Simulation summary

crystal & symmetry & case & theory & result & experiment \\
\hline
Ba4SrH4(CN2)3 & C2/m & - & DFT-r2SCAN & magnetic moment per atom 0.00 μB per atom & - \\
InGe3O3N3 & P-31m & - & DFT-HSE06 & formation enthalpy -0.77 eV per atom & - \\
SrNiSi4O10 & P4/ncc & no spin & r2SCAN+U & V/N 13.1 Å3/atom & - \\
silver thiophosphate & Pmn21 & - & DFT-HSE06 & theoretical electronic band gap 2.21 eV & band gap 2.43 eV (powder, diffuse reflectance) \\